Task: estimate the RS-DDH result for ordered Mg0.5Cd0.5Se0.75Te0.25 in C2, No. 5.
Answer: calculated widest gap near the Fermi level 2.604 eV and calculated gap between filled and empty levels 2.604 eV

Q: What does MS1 give for CsRbTeSe in P3m1?
A: The calculated widest gap near the Fermi level is 0.981 eV and the calculated gap between filled and empty levels is 0.981 eV.

Q: What does vdW-DF2 give for FeW3B3 in Cmcm, No. 63?
A: The density of states within about 0.4 eV of the Fermi level is 0.522 states/eV per atom.

Task: estimate the PBEsol result for K on the Ba site (K_Ba) in ordered Ba0.5Sr0.5Ge in Pmc21, No. 26 (on 1 of 8 sublattice sites).
Answer: density of states within about 0.4 eV of the Fermi level 0.423 states/eV per atom

Q: What does r²SCAN give for Ti on the Hf site (Ti_Hf) in TaHf2VC4 in R-3m, No. 166 (on 1 of 8 sublattice sites)?
A: The substitution energy is 0.16 eV.

Q: What does PBEsol give for the (10-10) surface of LaAg2Sn in P63/mmc (12.4 Å film)?
A: The work function is 3.24 eV.

Q: What does r2SCAN+SOC give for a neutral Al vacancy (10-fold site) in CoAl6Ge2 in P31m (27-atom cell)?
A: The density of states within about 0.4 eV of the Fermi level is 0.293 states/eV per atom.

Task: estimate the PET-OMat-S (machine-learned potential) result for Hf on the Ti site (Hf_Ti) in SnB2TiO6 in R-3, No. 148 (on 1 of 4 sublattice sites).
Answer: substitution energy -1.63 eV

Q: What does PET-OMat-S (machine-learned potential) give for Sc on the Fe site (Sc_Fe) in L12 Pt3Fe in Pm-3m, No. 221 (on 1 of 8 sublattice sites) (remark: not the ground state)?
A: The substitution energy is -3.06 eV.

Q: What does PBEsol+U give for the CrYO3 (001) surface in Pnma, No. 62 (thickness t = 5.2 Å) (remark: not the ground state)?
A: The largest spin moment on one atom is 2.826 μB.

Q: What does PBEsol give for the La2LiO3H (010) surface in Immm, No. 71 (thickness t = 3.7 Å)?
A: The surface energy is 0.86 J/m2.

Q: What does LDA give for Pt on the Rh site (Pt_Rh) in Rh2CdO4 in I41/amd, No. 141 (on 1 of 8 sublattice sites) (remark: doubtful: it includes the strain energy of another functional's geometry)?
A: The substitution energy is 1.69 eV.

Q: What does PBEsol give for the Nb5Ta4 (10-10) surface in P-3m1, No. 164 (thickness t = 8.0 Å)?
A: The density of states within about 0.2 eV of the Fermi level is 1.288 states/eV per atom.

Q: What does LDA give for a neutral Al-on-Ge antisite defect (Al_Ge) in AlFe2Ge in P4/mmm, No. 123 (supercell size: 32 atoms, reference: pure elements) (remark: doubtful: it includes the strain energy of another functional's geometry)?
A: The formation energy is -0.66 eV.

In the lab, NbN (hexagonal epsilon, P63/mmc) shows a Young's modulus of 510 GPa (ceramic, 300 K, ultrasonic measurements). In the lab, NbN (hexagonal epsilon-NbN, P63/mmc) shows a shear modulus of 200.5 GPa (ceramic, 300 K, ultrasonic interferometry).
Q: What does r²SCAN give for WC-type NbN in P-6m2?
A: The density of states within about 0.4 eV of the Fermi level is 0.125 states/eV per atom, the shear modulus (Hill average) is 226.9 GPa, the Young's modulus (Hill average) is 554.6 GPa, the elastic constant C11 is 601.5 GPa, the elastic constant C12 is 216.3 GPa and the elastic constant C13 is 138.6 GPa.

Q: What does N12 give for VTa2Si2 in P4/mbm, No. 127?
A: The calculated band gap is 0.00 eV.

Q: What does r²SCAN give for a neutral Pd-on-As antisite in Pd4Cu3As in I4/mmm (32-atom cell, from the pure elements)?
A: The formation energy is 0.22 eV.

Experimentally, LiBr (NaCl structure, Fm-3m) has a band gap of 7.6 eV.
Task: estimate the PBEsol+D3 result for wurtzite LiBr in P63mc, No. 186.
Answer: calculated smallest direct gap 4.832 eV

Task: estimate the HSEsol result for the RhLaMgGe2 (100) surface in I-4m2, No. 119 (thickness t = 12.5 Å).
Answer: calculated band gap 0.00 eV

Q: What does HSE06 give for Hf on the Ti site (Hf_Ti) in TiZr2SiO8 in Cmm2, No. 35 (on 1 of 4 sublattice sites)?
A: The lattice constant a is 6.518 Å, the lattice constant b is 6.567 Å, the lattice constant c is 6.129 Å, the mean distance from the doped site to its 6 nearest neighbours is 2.067 Å and the change in volume per atom is 1.318 %.

Q: What does HSE06 give for Ga3Ba2Si in Fmmm, No. 69?
A: The density of states within about 0.4 eV of the Fermi level is 0.339 states/eV per atom.

Task: estimate the r2SCAN+rVV10 result for Pd substituting for Cu (13-fold site) in Ni2Cu7 in P-62m (4.76% Pd).
Answer: density of states within about 0.4 eV of the Fermi level 0.647 states/eV per atom

Q: What does HSEsol give for the (10-10) surface of MoCo5 in P-62m (7.5 Å film)?
A: The work function is 4.63 eV.

Task: estimate the r²SCAN result for KErTe2 in R-3m (remark: doubtful).
Answer: density of states within about 0.2 eV of the Fermi level 1.267 states/eV per atom